Simulation summary

According to DFT-r2SCAN, orthorhombic Fe$_6$Al$_2$SnPb$_3$ [Imm2, orthorhombic] (at 9 GPa) has a density of states within about 0.4 eV of the Fermi level of 0.423 states/eV per atom, a spin polarisation near the Fermi level of -21.45 % and a largest spin moment on one atom of 2.392 μB.
According to rev-vdW-DF2, Sn3Br4I2 [P-3m1] (+2% biaxial strain in the (0001) plane) has a calculated smallest direct gap of 1.813 eV.
According to DFT-r2SCAN, α-sodium carbonate (-1.5% biaxial strain in the (0001) plane) has a calculated smallest direct gap of 3.934 eV.
At the SevenNet-l3i5 (machine-learned potential) level, rhombohedral Ta$_2$Au$_2$C [R$\bar{3}$m, rhombohedral] shows a bulk modulus of 198 GPa.
At the r2SCAN+D3(BJ) level, monoclinic BiSbSeTe$_2$ [C2, monoclinic] shows an energy of formation of -0.2 eV per atom.
In experiments on VCoSi (Pnma), the volume is 12.23 Å³/atom (293 K, diffraction). According to DFT-HSE06, rhombohedral VCoSi [R$\bar{3}$m, rhombohedral] has a volume of 13 Å³ per atom.
At the DFT (LDA) level, trigonal Cd$_2$SnS$_2$Te [P3m1, trigonal] shows a density of states within about 0.2 eV of the Fermi level of 0.123 states/eV per atom.
According to r2SCAN+D3(BJ), triclinic C$_{12}$H$_{12}$N$_2$Se$_2$ [P$\bar{1}$, triclinic] has a volume of 11 Å³ per atom.
At the DFT-HSE06 level, tetragonal HgTa$_2$O$_6$ [P4$_2$/mnm, tetragonal] (-3% biaxial strain in the (001) plane) shows a strain normal to the (001) plane of 3.150 %.
According to HSE06+BSE, rhombohedral MgAl$_2$GeO$_6$ [R$\bar{3}$, rhombohedral] has a binding energy of the lowest direct exciton of 0.667 eV, an energy of the lowest bright exciton of 6.195 eV, an onset of strong absorption (10 per μm) of 6.014 eV, a reflectance at 589 nm of 8.366 % and a refractive index at 589 nm of 1.814.
According to HSE06+D3(BJ), orthorhombic ErSeI [Pmmn, orthorhombic] (+0.5% biaxial strain in the (001) plane) (remark: not the ground state) has a largest spin moment on one atom of 2.999 μB.
At the SevenNet-l3i5 (machine-learned potential) level, rhombohedral gallium phosphide [R$\bar{3}$m, rhombohedral] (+3% shear strain between [11-20] and [1-100]) shows an energy relative to the unstrained cell of 1.729 meV/atom and a shear stress of 0.880 GPa.